Benchmark for C6H10Cl2CuN14 (P21/c)

Volume. Calculations give 10.7 Å³/atom with r2SCAN+rVV10. Experiment gives 11.42 Å³/atom (293 K, diffraction).